Simulation summary

N12 predicts that Ti<sub>5</sub>Ge<sub>3</sub>O in P6<sub>3</sub>/mcm, no. 193 has a D(E) averaged from about 0.4 eV below to about 0.4 eV above E<sub>F</sub> of 0.588 states/eV per atom.

DFT-LDA gives CuAg in P21/m a D(E) averaged from about 0.2 eV below to about 0.2 eV above E<sub>F</sub> of 0.298 states/eV per atom and a Fermi-surface average of v<sub>F</sub> of 10.01 10⁵ m/s.

DFT (PBEsol) predicts that In<sub>4</sub>Al<sub>3</sub>As<sub>4</sub>Bi<sub>3</sub> in R3m, no. 160 has an E<sub>f</sub> of -0.1 eV per atom.

rMS-RPBEl predicts that FePt<sub>6</sub>Hg in P4/mmm, no. 123 has a magnetization M of 0.5 μB/atom.

HSE06 hybrid DFT gives MoWSi<sub>2</sub>C<sub>4</sub> in P3m1, no. 156 a computed band gap of 0.0 eV.

PBEsol+DMFT predicts that FeCu7 in I4/mmm (on the lattice of FePd7) has a computed band gap of 0.0 eV.

HSE06+D3(BJ) gives zirconium pentatelluride in Cmcm, no. 63 (biaxial ε<sub>∥</sub> = -3%, (001) plane) a computed band gap of 0.0 eV. As measured, unstrained ZrTe5 (orthorhombic Cmcm) has a band gap of 0.01 eV (single crystal, 2 K, magneto-optical transmission).

r²SCAN+D3(BJ) predicts that NdOAt in P4/nmm has a largest atomic spin magnetic moment of 2.739 μ_B.

DFT (PBEsol) gives TiW<sub>2</sub>CrN<sub>4</sub> in P3m1, no. 156 (P3m1 site ordering, fraction of unlike pairs = 14%) an E<sub>f</sub> of -0.8 eV per atom.

TM gives cesium hexabromouranate(IV) in Fm-3m, no. 225 (remark: doubtful: it includes the strain energy of another functional's geometry) an E<sub>f</sub> of -1.8 eV per atom.

DFT (PBEsol) predicts that CrCdO6I in P-31c (spins ferromagnetic) has an E<sub>f</sub> of -1.1 eV per atom.

rev-vdW-DF2 predicts that Zr<sub>3</sub>PtS<sub>6</sub>Se<sub>2</sub> in P3m1, no. 156 (biaxial ε<sub>∥</sub> = -3%, (0001) plane) has a V/N of 22 A^3/atom.

PET-OMat-S (machine-learned potential) predicts that PbZnSeTe in P2/m has a Voigt–Reuss–Hill shear modulus of 12.51 GPa, a Young's modulus (Voigt–Reuss–Hill average) of 34.32 GPa, a Voigt-Reuss-Hill Poisson ratio ν<sub>VRH</sub> of 0.372, a longitudinal sound speed in the polycrystalline material of 2.884 km s⁻¹, a v<sub>t</sub> (polycrystal) of 1.303 km s⁻¹ and a Debye temperature from elastic wave velocities of 145.8 K.

mBEEF predicts that Ti<sub>2</sub>MoCo<sub>6</sub>Al<sub>3</sub> in P4/mmm, no. 123 (remark: doubtful) has a magnetization M of 0.4 μB/atom.

DD-RSH-CAM predicts that carbon diselenide in P4<sub>2</sub>/mnm, no. 136 has a computed band gap of 4.7 eV.

DFT (PBEsol) predicts that Fe2PtPdNi2 in P4/mmm has a magnetization M of 1.2 μB/atom.

PET-OMat-S (machine-learned potential) gives AgCu<sub>2</sub>GaSe<sub>4</sub> in I-42m, no. 121 a Voigt–Reuss–Hill shear modulus of 12.81 GPa, a Young's modulus (Voigt–Reuss–Hill average) of 35.86 GPa, a c<sub>11</sub> of 71.86 GPa, a c<sub>12</sub> of 58.59 GPa, a c<sub>13</sub> of 53.20 GPa and a c<sub>33</sub> of 64.73 GPa.

HSE12s gives TiRu<sub>2</sub>Al<sub>5</sub> in Cm, no. 8 a D(E) averaged from about 0.2 eV below to about 0.2 eV above E<sub>F</sub> of 0.435 states/eV per atom.

optB86b-vdW gives ZnSnSe in R3m, no. 160 a computed band gap of 0.0 eV.

DFT (PBEsol) gives Au<sub>4</sub>Cu<sub>3</sub>In in I4/mmm, no. 139 (+1.6% uniaxial deformation along [100]) a D(E) averaged from about 0.2 eV below to about 0.2 eV above E<sub>F</sub> of 0.339 states/eV per atom and a σ (uniaxial, tension positive) of 0.314 GPa.

r2SCAN meta-GGA gives Cu<sub>2</sub>HgSnS<sub>4</sub> in I-42m, no. 121 an a-axis lattice constant of 5.589 angstrom, a c lattice constant of 10.93 angstrom, a volumetric mass density of 5.590 g cm⁻³ and an average nearest-neighbor distance ⟨d<sub>NN</sub>⟩ of 2.358 angstrom. In the lab, it shows a = 5.577 Å (powder X-ray diffraction) and a density of 5.56 g/cm³ (tetragonal, directly measured, not X-ray).

DFT (PBEsol) predicts that HfTiTl<sub>4</sub>Al<sub>6</sub> in Fmm2, no. 42 has a computed band gap of 0.0 eV.

HSE12s predicts that Mn<sub>5</sub>B<sub>2</sub> in C2/c, no. 15 (remark: doubtful: the result may owe much to the strain of another method's geometry) has a magnetization M of 2.3 μB/atom.

LDA (VWN) gives SrCaFeGeO<sub>6</sub> in F-43m, no. 216 (with the lattice vectors of SrCaFeSnO<sub>6</sub>) a magnetization M of 0.4 μB/atom.